Computed values

ordered Si₀.₅Ge₀.₅ (#166) by HSE06@PBE -> calculated bandgap 0.97 eV [observed: Si0.5Ge0.5 (alloy, amorphous): optical gap 1.43 eV (film, hydrogenated a-Si,Ge:H, about 50 at.% Ge, magnetron sputtered, Tauc plot)]
W3MoS8 (Pmm2) by HSE06@PBE -> calculated bandgap 1.41 eV [observed: Mo0.25W0.75S2 (alloy, P63/mmc): optical gap 1.9 eV (1 layer, reflectance contrast at room temperature)]
Hg2 S3 Se1 Zn2 (#156) by HSE06 -> calculated bandgap 1.22 eV
Ge2 O8 Pb1 Si1 (#5), uniaxial strain ε = +1% along [100] by optB88-vdW -> calculated bandgap 1.63 eV
Cd1 Pb1 S2 (#123), using the SnCdS₂ cell parameters by r2SCAN -> calculated bandgap 0.00 eV
Ge2 Si1 (#119), under biaxial strain of -1% in the (110) plane by r2SCAN -> calculated bandgap 0.59 eV
Mn6IrPt (P-6m2), +1% biaxial strain in the (0001) plane by PBE -> calculated bandgap 0.00 eV
ordered Sn₀.₂₅Si₀.₇₅O₂ (#71), under biaxial strain of +1.5% in the (010) plane by PBE -> calculated bandgap 2.93 eV
C1 N1 Ta2 (#44), ordered, space group Imm2, 62% unlike pairs by r2SCAN -> calculated bandgap 0.00 eV
Pb5 S4 Se2 Sn1 (#1), under biaxial strain of +1% in the (001) plane, other dimensions fixed by LDA (remark: doubtful: the gap is so narrow that the bands may be crossed or inverted) -> calculated bandgap 0.13 eV
wurtzite AlAs (P63mc), +3% biaxial strain in the (0001) plane, other dimensions held by GW (G0W0 from LDA) -> calculated bandgap 1.75 eV [observed: unstrained AlAs (zincblende, F-43m): band gap 2.15 eV (300 K, indirect)]
H1 Na1 S1 (#11), +5.4% shear, axes [001] and [010] by PBEsol -> calculated bandgap 3.08 eV
Mg3Zn3S5Se (P3m1), -2.25% uniaxial strain along [11-20], other dimensions held by HSE06@PBE -> calculated bandgap 2.87 eV
C1 Cr1 N1 Nb1 (#156) by WC -> calculated bandgap 0.00 eV
Na1 Nb1 O2 S1 (#123) by HSE06 -> calculated bandgap 1.59 eV
Al1 N1, 2D form by rev-vdW-DF2 -> calculated bandgap 2.75 eV